Simulation summary

crystal  symmetry  case  functional  remark  result  experimental value
hexagonal MoN2Ti  P-6m2  -  LDA  -  density of states N(E) averaged over approximately EF ± 0.4 eV 0.338 states/eV per atom  -
trigonal Hf3SSe4Te  P3m1  Br incorporated on the Te sublattice, 1 in 4  LDA  doubtful  density of states N(E) averaged over approximately EF ± 0.4 eV 0.180 states/eV per atom  -
rhombohedral CN3Zr4  R-3m  -  PBE  -  density of states N(E) averaged over approximately EF ± 0.4 eV 0.276 states/eV per atom  -
tetragonal BRe2  I4/mcm  -  PBEsol  -  density of states N(E) averaged over approximately EF ± 0.4 eV 0.465 states/eV per atom  -
CsCl-type CdSr  -  In incorporated on the Cd sublattice, 25% In  WC+SOC  -  density of states N(E) averaged over approximately EF ± 0.4 eV 0.653 states/eV per atom  -
Heusler Co2SnTi  -  -  r2SCAN  -  density of states N(E) averaged over approximately EF ± 0.4 eV 0.243 states/eV per atom; DOS spin polarization near EF 76.70 %; largest atomic spin magnetic moment 1.239 Bohr magnetons  ordered moment = 1.03 μB (for Co, Moment per Co)
hexagonal MoS4V  P-6m2  -  PBE+D3(BJ)  -  density of states N(E) averaged over approximately EF ± 0.4 eV 0.293 states/eV per atom; DOS spin polarization near EF -19.10 %; largest atomic spin magnetic moment 0.693 Bohr magnetons  -
orthorhombic AsGa2N  Pmc2_1  -  PBEsol  -  density of states N(E) averaged over approximately EF ± 0.4 eV 0.062 states/eV per atom  -
cubic Co  Fd-3m  substitutional Ni (16-fold site), 1 in 24  PBEsol  -  density of states N(E) averaged over approximately EF ± 0.4 eV 1.259 states/eV per atom; DOS spin polarization near EF -66.32 %; net magnetic moment of the simulation cell (spin only) 39.88 Bohr magnetons; largest atomic spin magnetic moment 1.775 Bohr magnetons  -
rhombohedral Hf3N5Zr2  R-3m  -  PBE  -  density of states N(E) averaged over approximately EF ± 0.4 eV 0.315 states/eV per atom  -
tetragonal Au5Cu3  I4/mmm  neutral N interstitial, 32-atom cell  PBEsol  -  density of states N(E) averaged over approximately EF ± 0.4 eV 0.312 states/eV per atom  -
hexagonal C2NbTa  P-6m2  Hf incorporated on the Nb sublattice, 1 in 8  PBEsol  doubtful  density of states N(E) averaged over approximately EF ± 0.4 eV 0.369 states/eV per atom  -